Within r²SCAN, ScTiAl3C4 (P6_3mc) is found to have a magnetization M of 0.00 μB/atom.
trivanadium tetrasulfide (C2/m) was studied in r²SCAN, where its magnetization M equals 0.00 μB/atom.
Within r2SCAN+rVV10, MoPoTe2 (Pmm2) is found to have a magnetization M of 0.00 μB/atom.
CsTlTeO3 (P2_1/c) was studied in r2SCAN+rVV10, where its magnetization M equals 0.00 μB/atom.
PbThI6 (P-31c) was studied in r2SCAN+rVV10, where its magnetization M equals 0.00 μB/atom.
Within r2SCAN+rVV10, α-moly disilicide is found to have a magnetization M of 0.00 μB/atom.
Within r²SCAN, ZrNbTlC (P-6m2) is found to have a magnetization M of 0.00 μB/atom.
Within r²SCAN, LiCaCo4Si4 (P4/mmm) is found to have a magnetization M of 0.00 μB/atom.
Within GGA-PBE, PbBi2O4 (Cmc2_1) is found to have a magnetization M of 0.00 μB/atom.
When La2NiMnO6 (P21/c) is measured, the net moment is 0.495 μB/atom (roughly, at 5 K, from the saturation magnetisation, on a polycrystal). Within r2SCAN+U, rhombohedral double perovskite lanthanum nickel manganese oxide is found to have a magnetization M of 0.50 μB/atom.
Fe2RhPd (I4/mmm) was studied in r²SCAN, where its magnetization M equals 0.00 μB/atom.
Within r2SCAN+rVV10, K2PbGeH6 (Pm) is found to have a magnetization M of 0.00 μB/atom.
MgGa2 (Fd-3m) was studied in r²SCAN, where its magnetization M equals 0.00 μB/atom.
Within r2SCAN+rVV10, Dy4MgO4Cl6 (R-3m) (remark: 4f moments left out) is found to have a magnetization M of 0.00 μB/atom.
elpasolite Cs2KAlF6 (Fm-3m) was studied in r2SCAN+rVV10, where its magnetization M equals 0.00 μB/atom.
Within rev-vdW-DF2, MoTeSe (P63mc) is found to have a magnetization M of 0.00 μB/atom.
CoGaO3 (R3c) was studied in r2SCAN+rVV10, where its magnetization M equals 0.00 μB/atom.
Th2Ni2SnBi (P-4m2) was studied in r²SCAN, where its magnetization M equals 0.00 μB/atom.
Within r²SCAN, Mg3TeO6 (R-3) is found to have a magnetization M of 0.00 μB/atom.
Within r²SCAN, CeGaSbO6 (P312) is found to have a magnetization M of 0.00 μB/atom.
Within r²SCAN, SrTiO3 (R3m) is found to have a magnetization M of 0.00 μB/atom.
SrAgPb (P-6m2) was studied in r²SCAN, where its magnetization M equals 0.00 μB/atom.
Within r²SCAN, Ca2ScAsS2 (I4/mmm) is found to have a magnetization M of 0.00 μB/atom.
Within r²SCAN, Y3AlBr3 (Pm-3m) is found to have a magnetization M of 0.00 μB/atom.
Within r²SCAN, Li2Al5Sn (P4/mmm) is found to have a magnetization M of 0.00 μB/atom.
NaZrS2 (R-3m) was studied in r²SCAN, where its magnetization M equals 0.00 μB/atom.
BaMo3N6 (P6_322) was studied in r²SCAN (remark: the magnetic order is undecided), where its magnetization M equals 0.20 μB/atom.
Within r2SCAN+rVV10, ThSnAs (P4/nmm) is found to have a magnetization M of 0.00 μB/atom.
Ba2Au4H (P-6m2) was studied in r²SCAN, where its magnetization M equals 0.00 μB/atom.
dimolybdenum nitride (I4_1/amd) was studied in r²SCAN, where its magnetization M equals 0.00 μB/atom.
Within r2SCAN+rVV10, HgZnCr2O8 (P-1) is found to have a magnetization M of 0.00 μB/atom.
lithium calcium germanate (I-42m) was studied in r2SCAN+rVV10, where its magnetization M equals 0.00 μB/atom.